Simulation summary

When TaW₂N₃ (tantalum tungsten nitride) (P6̄2c, No. 190) is calculated with PBE, the lattice constant a is 5.023 Å, the lattice constant c is 5.773 Å, the density is 15.55 g/cm³, the mean distance to the nearest neighbour is 2.210 Å, the shortest distance from Ta to its first shell of neighbours is 2.212 Å and the longest distance from Ta to its first shell of neighbours is 2.212 Å.
We ran PBE on CCrNTi (Pmmm, No. 47) (+1.2% (001) biaxial strain) and found that its lattice constant a is 3.012 Å, its lattice constant b is 3.069 Å, its lattice constant c is 4.157 Å, its density is 5.441 g/cm³, its mean distance to the nearest neighbour is 2.079 Å and its shortest distance from C to its first shell of neighbours is 2.079 Å.
We ran PBEsol on TaMoN₂ (tantalum molybdenum nitride) (Imm2, No. 44) (under uniaxial strain of +2.4% in the [010] direction) and found that its lattice constant a is 2.881 Å, its lattice constant b is 11.74 Å, its lattice constant c is 4.891 Å, its density is 12.24 g/cm³, its mean distance to the nearest neighbour is 2.196 Å and its shortest distance from Ta to its first shell of neighbours is 2.192 Å.
When C40 MoSi₂ is calculated with PBEsol, the lattice constant a is 4.576 Å, the lattice constant c is 6.570 Å, the density is 6.359 g/cm³, the mean distance to the nearest neighbour is 2.553 Å, the shortest distance from Mo to its first shell of neighbours is 2.563 Å and the longest distance from Mo to its first shell of neighbours is 2.662 Å. Experimentally, it has a = 4.642 Å (CrSi2 type (C40), high-temperature) and a density of 6.29 g/cm³ (C40, hexagonal, X-ray).
When tetragonal O₃PbTi (P4mm, No. 99) (under uniaxial strain of -1.6% in the [110] direction) is calculated with PBEsol, the lattice constant a is 3.833 Å, the lattice constant c is 4.355 Å, the density is 7.868 g/cm³, the mean distance to the nearest neighbour is 1.987 Å, the shortest distance from Pb to its first shell of neighbours is 2.489 Å and the longest distance from Pb to its first shell of neighbours is 2.787 Å. Experiment gives unstrained O3PbTi (P4mm) a density of 7.9 g/cm³ (single crystal). Experiment gives unstrained O3PbTi (tetragonal perovskite, P4mm) a = 3.902, c = 4.156 Å (single crystal, 298 K, neutron diffraction).
We ran r2SCAN on Ge₂Sb₂Te₅ (Cm, No. 8) and found that its lattice constant a is 13.60 Å, its lattice constant b is 6.083 Å, its lattice constant c is 9.576 Å, its density is 5.957 g/cm³, its mean distance to the nearest neighbour is 2.818 Å and its β of the conventional cell is 133.7 °. In the lab, Ge2Sb2Te5 (trigonal, P-3m1) shows a density of 6.35 g/cm³ (single crystal, X-ray density).
When a sheet of GeAsSe (-1% uniaxial strain in its plane, at right angles to a shortest lattice vector) is calculated with PBE, the lattice constant a is 5.149 Å, the lattice constant b is 10.27 Å, the mean distance to the nearest neighbour is 2.423 Å, the height between the outermost atoms is 3.426 Å, the shortest distance from Ge to its first shell of neighbours is 2.388 Å and the longest distance from Ge to its first shell of neighbours is 2.511 Å.
When BAlSb2 (R3m) is calculated with PBE, the lattice constant a is 4.048 Å, the lattice constant c is 20.41 Å, the density is 4.838 g/cm³, the mean distance to the nearest neighbour is 2.405 Å, the shortest distance from Al to its first shell of neighbours is 2.585 Å and the longest distance from Al to its first shell of neighbours is 2.696 Å.
We ran PBEsol on intermetallic AuCo₂Sn (P6̄m2, No. 187) (magnetic ordering: ferromagnetic) and found that its lattice constant a is 3.995 Å, its lattice constant c is 4.678 Å, its density is 11.13 g/cm³ and its mean distance to the nearest neighbour is 2.451 Å.
We ran PBE on intermetallic RbTl₂Bi (Fm3̄m, No. 225) and found that its lattice constant a is 8.292 Å, its density is 8.193 g/cm³, its mean distance to the nearest neighbour is 3.591 Å, its shortest distance from Bi to its first shell of neighbours is 3.591 Å and its longest distance from Bi to its first shell of neighbours is 3.591 Å.
When Rh₃Te₈ (rhodium telluride) (R3̄, No. 148) is calculated with PBEsol, the lattice constant a is 9.119 Å, the lattice constant c is 10.91 Å, the density is 8.432 g/cm³, the mean distance to the nearest neighbour is 2.639 Å, the shortest distance from Te to its first shell of neighbours is 2.635 Å and the longest distance from Te to its first shell of neighbours is 2.889 Å.
When intermetallic La₃Sn₄ (Cmcm, No. 63) (under uniaxial strain of -2.25% in the [010] direction) is calculated with PBE, the lattice constant a is 4.622 Å, the lattice constant b is 11.72 Å, the lattice constant c is 16.09 Å, the density is 6.790 g/cm³, the mean distance to the nearest neighbour is 3.139 Å and the shortest distance from La to its first shell of neighbours is 3.189 Å. When La3Sn4 (Cmcm) is measured, a = 4.514, b = 11.904, c = 15.838 Å (single crystal, single-crystal X-ray diffraction, on the paper's own axes).
We ran PBE on WGe₂ (tungsten germanide) (I4/mmm, No. 139) and found that its lattice constant a is 3.342 Å, its lattice constant c is 8.288 Å, its density is 11.81 g/cm³ and its mean distance to the nearest neighbour is 2.702 Å. Measurements on WGe2 (I4/mmm) find a = 3.32, c = 8.192 Å (powder, diffraction) and a density of 12.1 g/cm³ (MoSi2 type, X-ray density, Ge-rich limit of homogeneity range, X-ray powder diffraction).
We ran PBE on HfZrTi2O8 (P2) and found that its lattice constant a is 5.511 Å, its lattice constant b is 5.525 Å, its lattice constant c is 5.821 Å, its density is 5.231 g/cm³, its mean distance to the nearest neighbour is 1.961 Å and its β of the conventional cell is 117.9 °.
We ran PBE on CaF2-type CoSi₂ (under uniaxial strain of +1% in the [111] direction) and found that its lattice constant a is 5.367 Å, its density is 4.946 g/cm³, its mean distance to the nearest neighbour is 2.322 Å, its shortest distance from Co to its first shell of neighbours is 2.322 Å, its longest distance from Co to its first shell of neighbours is 2.331 Å and its mean transverse strain is -0.302 %. In the lab, unstrained CoSi2 (C1, Fm-3m) shows a density of 4.98 g/cm³. In the lab, unstrained CoSi2 (cubic, Fm-3m) shows a = 5.364 Å.
When YSc₂In₃N₆ (yttrium scandium indium nitride) (P3m1, No. 156) (+1% (0001) biaxial strain) is calculated with PBEsol, the lattice constant a is 3.328 Å, the lattice constant c is 15.71 Å, the density is 6.690 g/cm³, the mean distance to the nearest neighbour is 2.315 Å, the shortest distance from Sc to its first shell of neighbours is 2.269 Å and the longest distance from Sc to its first shell of neighbours is 2.303 Å.
When cinnabar-type HgSe (+0.75% (0001) biaxial strain) is calculated with PBE+D3(BJ), the lattice constant a is 4.312 Å, the lattice constant c is 9.710 Å, the density is 8.906 g/cm³, the mean distance to the nearest neighbour is 2.551 Å, the shortest distance from Hg to its first shell of neighbours is 2.551 Å and the longest distance from Hg to its first shell of neighbours is 2.551 Å. Measurements on unstrained HgSe (tiemannite, F-43m) find a density of 8.266 g/cm³.
When PtPdNi₂Ge₄ (platinum palladium nickel germanide) (Pm, No. 6) is calculated with LDA, the lattice constant a is 5.439 Å, the lattice constant b is 3.524 Å, the lattice constant c is 5.964 Å, the density is 10.30 g/cm³, the mean distance to the nearest neighbour is 2.369 Å and the β of the conventional cell is 90.19 °.
When Ta2MoC3 (I4/mmm) is calculated with PBE, the lattice constant a is 3.138 Å, the lattice constant c is 13.37 Å, the density is 12.45 g/cm³ and the mean distance to the nearest neighbour is 2.193 Å.
When GeSi₄Sn₃ (Cmm2, No. 35) is calculated with r2SCAN, the lattice constant a is 8.237 Å, the lattice constant b is 8.346 Å, the lattice constant c is 5.931 Å, the density is 4.407 g/cm³, the mean distance to the nearest neighbour is 2.488 Å and the shortest distance from Ge to its first shell of neighbours is 2.456 Å.
When intermetallic Fe₃Co₅Pt₈ (Amm2, No. 38) is calculated with PBEsol, the lattice constant a is 2.663 Å, the lattice constant b is 5.345 Å, the lattice constant c is 29.52 Å, the density is 15.99 g/cm³ and the mean distance to the nearest neighbour is 2.632 Å.
We ran rev-vdW-DF2 on Ge₂InScTe₅ (P3m1, No. 156) (under 1 GPa) and found that its lattice constant a is 4.103 Å, its lattice constant c is 17.51 Å, its density is 6.134 g/cm³, its mean distance to the nearest neighbour is 2.861 Å, its shortest distance from Ge to its first shell of neighbours is 2.799 Å and its longest distance from Ge to its first shell of neighbours is 2.804 Å.
When Cs3Bi2Br9 (P-3m1) (+3% uniaxial strain along [1-100]) is calculated with PBEsol, the lattice constant a is 8.076 Å, the lattice constant c is 9.727 Å, the density is 4.730 g/cm³, the mean distance to the nearest neighbour is 3.024 Å, the shortest distance from Cs to its first shell of neighbours is 3.841 Å and the longest distance from Cs to its first shell of neighbours is 4.139 Å. In experiments on unstrained Cs3Bi2Br9 (P-3m1), the density is 4.65 g/cm³. In experiments on unstrained Cs3Bi2Br9 (layered vacancy-ordered perovskite, P-3m1), a = 7.967, c = 9.842 Å (300 K, powder XRD).
We ran PBE on Ga₂AlAs₃ (gallium aluminum arsenide) (Imm2, No. 44) and found that its lattice constant a is 4.072 Å, its lattice constant b is 12.21 Å, its lattice constant c is 5.754 Å, its density is 4.540 g/cm³ and its mean distance to the nearest neighbour is 2.487 Å.